First-principles data

rhombohedral Mg8 Pt6 Sc1 in R-3, #148
functional: PET-OMAD-S (machine-learned potential)
elastic constant C44: 38.13 GPa
Poisson's ratio (Hill average): 0.310
longitudinal speed of sound in a polycrystal: 4.141 km/s
transverse speed of sound in a polycrystal: 2.171 km/s
elastic Debye temperature: 273.6 K

cubic O7 Si2 V2 in Fd-3m, #227, point defect Cl_{O} (next to 2 Si), sublattice concentration 1/28
functional: HISS
computed widest gap near the Fermi level: 2.427 eV
computed gap between filled and empty levels: 0.150 eV
net spin moment of the cell: 17 μB
largest spin moment on one atom: 2.031 μB

cubic palladium diselenide, point defect Ga_{Pd}, sublattice concentration 1/8
functional: rVV10+SOC
density of states within about 0.4 eV of the Fermi level: 0.597 states/eV per atom

cubic SnO2 (tin dioxide) in Fd-3m, #227
functional: DFT-LDA
shear modulus (Hill average): 55.67 GPa
Young's modulus (Hill average): 138.5 GPa
elastic constant C11: 140.2 GPa
elastic constant C12: 65.38 GPa
elastic constant C44: 72.70 GPa
Poisson's ratio (Hill average): 0.244
experiment: SnO2 (P42/mnm): shear modulus = 98 GPa (polycrystal, ultrasonic), Young's modulus = 263 GPa (298 K), Poisson's ratio = 0.291 (polycrystal, 293 K)

tetragonal Al1 Ga4 Mn1 in I4/mcm, #140, point defect Al_{Mn}⁰, calculated in a cell of 24 atoms
functional: DFT (PBEsol)
density of states within about 0.4 eV of the Fermi level: 0.495 states/eV per atom
spin polarisation near the Fermi level: -9.46 %
net spin moment of the cell: 2.572 μB
largest spin moment on one atom: 1.556 μB

beta-yttrium disilicate in C2/m, #12, point defect Zn_{Si}, sublattice concentration 1/6
functional: r2SCAN meta-GGA
net spin moment of the cell: 2 μB
largest spin moment on one atom: 0.474 μB

(100)-oriented tetragonal ordered Mg0.2Cd0.8Se surface in I-4, #82, 4.8 Å thick film
functional: DFT-LDA
electron affinity: 4.48 eV

Sc3CAs in Cmcm, (100) surface, 5.3 Å film
functional: vdW-DF2
remark: doubtful: it includes the strain energy of another functional's geometry
surface energy: 1.57 J/m²

(100)-oriented orthorhombic As2 Cd1 Sr2 surface in Cmc21, #36, 8.8 Å thick film
functional: DFT (PBEsol)
ionization energy: 3.76 eV

orthorhombic Al5 Ga1 N6 in Amm2, #38, point defect V_{N}⁰ (site 2 of 6), calculated in a cell of 48 atoms
functional: r²SCAN+D3(BJ)
computed widest gap near the Fermi level: 2.165 eV
computed gap between filled and empty levels: 0.615 eV

NbW3Mo8 in Cmmm, V substituting for Mo (next to 6 Mo and 2 Nb), 12.5% V
functional: HISS
density of states within about 0.4 eV of the Fermi level: 0.357 states/eV per atom

tetragonal Ag2HgBr4 (silver tetrabromomercurate) in I-4, #82
functional: DFT-LDA
hole mass (harmonic mean over directions): 0.476 m_e

(010)-oriented orthorhombic C2 Ta1 Zr1 surface in Pmmn, #59, 4.6 Å thick film
functional: optB88-vdW
density of states within about 0.2 eV of the Fermi level: 0.417 states/eV per atom

CaHSBr in P63mc, (11-20) surface, 8.7 Å film
functional: HSE06 hybrid DFT
electron affinity: 2.05 eV

trigonal Ba1 Bi1 O6 Pt1 in P312, #149, point defect Cu_{i}⁰, pure-element reservoirs, 27-atom supercell
functional: DFT (PBEsol)
formation energy: -1.75 eV

rhombohedral Pd5 Sn1 in R32, #155, point defect Sn_{Pd}⁰ (next to 10 Pd and 2 Sn), calculated in a cell of 24 atoms
functional: r2SCAN meta-GGA
density of states within about 0.4 eV of the Fermi level: 0.534 states/eV per atom